DFT results

Q: What does r2SCAN+U give for Fe₃CaO₅ [#63]?
A: The maximum on-site magnetic moment is 3.87 Bohr magnetons, the spontaneous magnetization is 0.00 T and the lowest energy among non-FM spin configurations, referenced to FM is -102 meV per magnetic atom.
Measurements on Fe3CaO5 (Cmcm) find an ordered moment of 4.124 μB (for Fe, 5 K, neutron powder diffraction).

Q: What does r2SCAN give for Rb₃CsO₂ [#166]?
A: The net magnetization is 0.0 μ_B/atom.

Task: estimate the r2SCAN+rVV10 result for NbNaCl₆ [#146].
Answer: ρ_calc 2.59 g/cm3, energy above the lowest-energy combination of other phases 18 meV per atom and atomization energy per atom 3.68 eV atom⁻¹

Task: estimate the r2SCAN+U result for V₂Tl₂K₂O₇ [#12].
Answer: V/N 18 Å^3/atom

Task: estimate the PBE result for Cs3LuBr6 [R-3c].
Answer: ρ_calc 3.75 g/cm3, energy above the lowest-energy combination of other phases -20 meV per atom and atomization energy per atom 3.34 eV atom⁻¹

Task: estimate the r2SCAN+rVV10 result for Ca₃C₆ICl₅ [#160].
Answer: bulk modulus B 43 GPa

Q: What does PBE give for VNaCl₃ [#58]?
A: The formation energy is -1.4 eV atom⁻¹.

Q: What does r2SCAN+rVV10 give for MnNiSe₂ [#160]?
A: The maximum on-site magnetic moment is 4.08 Bohr magnetons, the spontaneous magnetization is 0.43 T, the magnitude of the spin polarization at the Fermi level is 62 % and the lowest energy among non-FM spin configurations, referenced to FM is 10 meV per magnetic atom.

Task: estimate the r2SCAN result for GaZnNd₂ [#225].
Answer: formation energy -0.5 eV atom⁻¹

Q: What does r2SCAN give for Eu3Y3O2N4 [P4/mmm]?
A: The V/N is 15 Å^3/atom.

Task: estimate the r2SCAN result for Ni₂SiP₃ [#4].
Answer: V/N 14 Å^3/atom

Q: What does r2SCAN give for ZrCrGe [Pnma]?
A: The net magnetization is 0.0 μ_B/atom.

Task: estimate the r2SCAN result for CoNi3Ge3Sb [Pm] (no spin).
Answer: modulus of rigidity 59 GPa and tensile modulus 156 GPa

Q: What does PBE give for LuOBr [#129]?
A: The net magnetization is 0.0 μ_B/atom.

Task: estimate the r2SCAN result for FeB-type NiY [#62].
Answer: ρ_calc 6.10 g/cm3, energy above the lowest-energy combination of other phases -28 meV per atom, atomization energy per atom 4.76 eV atom⁻¹ and D(E_F) 0.70 per eV per atom

Task: estimate the r2SCAN result for TiFeH4 [R-3m].
Answer: calculated bandgap energy 0.0 eV

Q: What does PBE give for Y₈Ge₃I₈ [#166]?
A: The ρ_calc is 4.61 g/cm3, the energy above the lowest-energy combination of other phases is 21 meV per atom, the atomization energy per atom is 4.09 eV atom⁻¹ and the D(E_F) is 0.58 per eV per atom.

Task: estimate the r2SCAN, at 300 K with vibrations result for elpasolite Cs2NaScF6 [Fm-3m].
Answer: V(300 K) from r2SCAN with phonon contributions 17.70 Å^3/atom

Q: What does the Bethe-Salpeter equation (on r2SCAN's bands) give for TiCs₂Br₆ [#225]?
A: The Bethe-Salpeter binding energy E_b of the first singlet exciton is 1.447 eV, the splitting between the lowest singlet and the lowest bright exciton is 403 meV, the total oscillator strength per unit volume of the lowest-energy bright exciton is 0.78 per nm³, the oscillator strength of the first bright exciton along its strongest polarization direction is 0.8 per nm³ and the ΔE_ST is 155.5 meV.

Q: What does r2SCAN give for Rh₂RuRe₂ [#160]?
A: The net magnetization is 0.0 μ_B/atom.

Q: What does PBE give for CsPb2Br2Cl3 [I4cm]?
A: The V/N is 35 Å^3/atom.

Task: estimate the r2SCAN result for Hf4Nb2N5 [R-3m].
Answer: net magnetization 0.0 μ_B/atom

Task: estimate the HSE06 result for PtYSb [#216].
Answer: V/N 24 Å^3/atom
Experiment gives it a volume of 23.05 Å³/atom (diffraction).

Task: estimate the HSEsol result for CsLuSiS4 [P21/c].
Answer: calculated bandgap energy 3.9 eV